Simulation summary

r2SCAN predicts that LuAg2 (space group I4/mmm) has a ρ0λ within the basal plane of 15.69 10⁻¹⁶ Ω m² and a ρ0 × λ (∥ c) of 16.75 10⁻¹⁶ Ω m².
r2SCAN gives RbCaCO3F (space group P-6m2) (on the lattice of RbSrCO3F) (remark: without LO-TO splitting) a highest Γ-point phonon frequency of 1443 cm-1.
LDA gives TaVSn2 (space group I4mm) a lowest zone-center optical phonon frequency (negative if imaginary) of 70.83 cm-1.
r2SCAN predicts that Li₃SbS₄ (space group #121) has a mass density of 2.579 g cm⁻³, an avg. NN distance rNN of 2.385 Å, a lattice constant a of 5.654 Å, a cell length c of 10.91 Å and a mean separation ⟨d⟩ between lithium and its 4 closest neighbors of 2.445 Å.
TM gives B19 WIr (space group #51) (biaxial ε∥ = -0.8%, (001) plane) a theoretical band gap of 0.0 eV.
PBEsol gives In₄PAs₂Sb (space group #115) a K0 of 54 GPa.
B1WC gives CSi9 (space group I-4) a theoretical minimum direct band gap of 1.855 eV.
HSE06 gives HfIrGe (space group P-6m2) an E_f of -0.9 eV per atom.
HSE06 predicts that Ba₂ScO₃F (space group #129) has an average volume per atom of 17 Å³/atom.
HSE06 predicts that orthorhombic CsPbBr3 (space group Pnma) (+1.6% uniaxial strain along [001]) has a theoretical minimum direct band gap of 3.890 eV.
r2SCAN gives La₄SeO₃ (space group #221) a K0 of 105 GPa.
PET-OMat-S (machine-learned potential) predicts that CrMoPd₈ intermetallic (space group #83) (lattice parameters set to CrMoNi₈ values) (remark: without LO-TO splitting) has a highest Γ-point phonon frequency of 390 cm-1.
SOGGA gives GaAl2BN4 (space group I-4) (-3% biaxial strain in the (001) plane) an average volume per atom of 9 Å³/atom.
spline MEAM (force field) gives hcp Ti (biaxial ε∥ = +0.5%, (101̄0) plane) a strain energy per atom of 0.466 meV/atom and a mean in-plane stress σ∥ (positive = tensile) of 0.852 GPa.
r2SCAN+D3(BJ) predicts that cesium potassium lanthanum telluride (Cs₂KLa₃Te₆) (space group #12) (remark: doubtful) has an average electron effective mass of 0.56 m_e.
Experimentally, unstrained ZrN (Fm-3m) has a volume of 11.99 Å³/atom (diffraction). OFR2 gives cubic ZrN (biaxial ε∥ = -1.6%, (110) plane) an average volume per atom of 12 Å³/atom.
r2SCAN+SOC predicts that TiRhAu intermetallic (space group #15) has a DOS within ~0.2 eV of EF of 0.417 states/eV per atom.
r2SCAN+D3(BJ) predicts that magnesium lutetium aluminum oxide (MgLuAlO₄) (space group #74) (remark: doubtful) has an orientationally averaged effective hole mass (harmonic average) of 1.902 m_e.
PET-OMAD-S (machine-learned potential) gives Cu2TeS (space group Cmc21) an average volume per atom of 20 Å³/atom.
MS-B86bl predicts that potassium magnesium copper selenide (KMgCuSe₂) (space group #13) has an average volume per atom of 28 Å³/atom.
LDA gives yttrium lanthanum indium oxide (Y₂LaInO) (space group #123) an E_f of -1.6 eV per atom.
BEEF-vdW predicts that Li4Cu (space group I4/mmm) has an average volume per atom of 17 Å³/atom.
r2SCAN gives InGa2Al2P5 (space group I-4m2) an average electron effective mass of 0.31 m_e.
r2SCAN+SOC predicts that PbGe7 (space group P-4m2) has a DOS within ~0.2 eV of EF of 0.047 states/eV per atom.
PBEsol gives Ge3N2O3 (space group Cmcm) (on the lattice of Ti3N2O3) (remark: without LO-TO splitting) a highest Γ-point phonon frequency of 758 cm-1.
r2SCAN predicts that Sr₂MnSO₆ (space group #225) (remark: not the ground state) has an average volume per atom of 11 Å³/atom.
PBEsol predicts that Ga₇N₃Sb₄ (space group #146) (remark: without LO-TO splitting) has a highest Γ-point phonon frequency of 507 cm-1.
PBEsol gives PdRhCo3 (space group Cmmm) a DOS within ~0.4 eV of EF of 1.271 states/eV per atom, a spin polarization near EF of -36.05 %, a Hill-averaged shear modulus GH of 107.6 GPa, a Hill Young's modulus EH of 279.6 GPa, a highest Γ-point phonon frequency of the simulation cell of 262.6 cm-1 and a highest spin moment of any atom of 1.836 Bohr magnetons.
r2SCAN predicts that VAu₄ intermetallic (space group #87) (remark: not the ground state) has an average volume per atom of 17 Å³/atom.
PBEsol predicts that Sr₄As₂ClBr (space group #10) (biaxial ε∥ = +2%, (100) plane) has a static k value of 16.
G0W0+BSE predicts that MgNbVO2F8 (space group Cm) has an Eb^exc of the direct-exciton ground state of 3.973 eV, an optical gap (lowest bright exciton) of 4.923 eV and an index of refraction at 589 nm (excitons included) of 1.491.
Experimentally, AgInTe2 (I-42d) has a volume of 33.02 Å³/atom (diffraction). r2SCAN+SOC gives chalcopyrite AgInTe₂ an average volume per atom of 34 Å³/atom.